Calculated properties

hexagonal Sc₉B (P6₃22) by r2SCAN meta-GGA -> ΔEf -0.03 eV atom⁻¹
orthorhombic FeBr₂ (Pbcn) by r2SCAN+U+rVV10 -> volumetric mass density 4.88 g cm⁻³; vs experimental value: FeBr2 (C6, P-3m1): density 4.636 g/cm³
tetragonal W₉Si (P4/mbm) by r2SCAN meta-GGA -> ΔEf 0.08 eV atom⁻¹
hexagonal BaAl(BO₃)F₂ (P6̄2c) by r2SCAN meta-GGA -> shear modulus 43 GPa, Young modulus 109 GPa
tetragonal Mg₂MnVO₄ (I4̄m2) by r2SCAN+U -> volumetric mass density 4.56 g cm⁻³, energy relative to the most stable decomposition products 52 meV atom⁻¹
orthorhombic NaTiHg (Pbcm) by r2SCAN meta-GGA -> largest atomic magnetic moment 0.82 Bohr magnetons, magnetization 0.00 T, spin polarization ratio at the Fermi energy (absolute value) 0.00 %, energy change from FM to the most stable non-FM ordering -12 meV per magnetic atom
monoclinic CaY₂HfSe₆ (P2₁/c) by r2SCAN meta-GGA -> cell volume per atom 29.0 Å³ per atom
tetragonal VNiSb (I4/mmm) by r2SCAN meta-GGA -> shear modulus 49 GPa, Young modulus 130 GPa
Cu3Zn2Ga3S8 (P-4) by r2SCAN meta-GGA -> first-step gravimetric O₂ capacity 4.6 %
Mg3ZrB6O14 (Cm) by r2SCAN meta-GGA -> volumetric mass density 3.83 g cm⁻³, energy relative to the most stable decomposition products 9 meV atom⁻¹, cohesive energy 6.53 eV atom⁻¹
tetragonal Ra₂PtO₂ (I4/mmm) by r2SCAN meta-GGA -> compression modulus 73 GPa
Cu3NiO5 (C2/c) by HSE06 hybrid DFT -> cell volume per atom 10.4 Å³ per atom
Ge2IrO6 (P42/mnm) by r2SCAN meta-GGA -> compression modulus 263 GPa
cubic Fe₃Ni₂₄AlSi₄ (Pm3̄m) by r2SCAN meta-GGA -> cell volume per atom 10.7 Å³ per atom
tetragonal MgFeGe (P4/nmm) by r2SCAN meta-GGA -> largest atomic magnetic moment 2.69 Bohr magnetons, magnetization 0.61 T, spin polarization ratio at the Fermi energy (absolute value) 9 %, energy change from FM to the most stable non-FM ordering 9 meV per magnetic atom
Heusler Co₂TiSn by GGA-PBEsol -> largest atomic magnetic moment 1.03 Bohr magnetons, magnetization 0.43 T, spin polarization ratio at the Fermi energy (absolute value) 84 %, energy change from FM to the most stable non-FM ordering 45 meV per magnetic atom; vs experimental value: ordered moment 1.03 μB (for Co, Moment per Co), saturation moment per atom 0.4925 μB (L2_1 Heusler, 5 K, SQUID magnetometry)